Computed values

crystal  space group  system  theory  result  observed
NaSc2NbO6  R3  -  r²SCAN  strong-absorption edge at α = 10 × 10⁴ cm⁻¹ 4.331 eV; reflectance at 589 nm 13.61 %; n(589 nm) 2.169; extinction coefficient at 589 nm 0.000; n(193 nm) 2.340; extinction coefficient at 193 nm 1.108  -
TiWO5  Pmc21  [100] axis strained uniaxially by +1.5%  GGA-PBEsol  computed band-gap energy 0.68 eV  -
C14H22Cl2Cu2N4O2  P-1  -  HSE06+D3(BJ)  V/N 9.5 Å^3/atom  volume = 9.98 Å³/atom (293 K, diffraction)
Nb2Ni2Zn3  C2/m  -  WC  mean density of states in a window of roughly ±0.2 eV centred on EF 0.657 states/eV per atom  -
Ca2Ir4InGe3  P-4m2  [001] axis strained uniaxially by -3.6%  r²SCAN  average Poisson strain 1.540 %  -
Y2GaInN4  Cmmm  -  PET-OMAD-S (machine-learned potential)  bulk modulus B0 138 GPa  -
Ba2Mo2NO5  P4/mmm  -  GGA-PBEsol  bulk modulus B0 198 GPa  -
Cr2Pd3Pt5  Pm  AFM, alternating (001) planes  PBEsol+SOC  mean density of states in a window of roughly ±0.2 eV centred on EF 1.212 states/eV per atom; largest local spin magnetic moment μ_spin 2.665 μB; magnitude of the largest atomic orbital magnetic moment 0.111 μB  -
HfMnIrGe  F-43m  -  GGA-PBEsol  bulk modulus B0 225 GPa  -
Ga3Al3Sb2PAs3  Cm  +3% uniaxial strain along [100], other dimensions held  GW (G0W0 from r2SCAN)  computed band-gap energy 1.55 eV  -
BaIrO2  Cmcm  +1% equibiaxial strain in (010)  HSE  mean density of states in a window of roughly ±0.2 eV centred on EF 0.363 states/eV per atom; strain energy per atom 1.844 meV per atom; mean biaxial stress (tension positive) 1.668 GPa  -
Nb2Ni  Cmmm  atomic ordering with Cmmm symmetry  r²SCAN  mean density of states in a window of roughly ±0.4 eV centred on EF 1.044 states/eV per atom; energy relative to the Fmmm ordering 94.38 meV per atom  -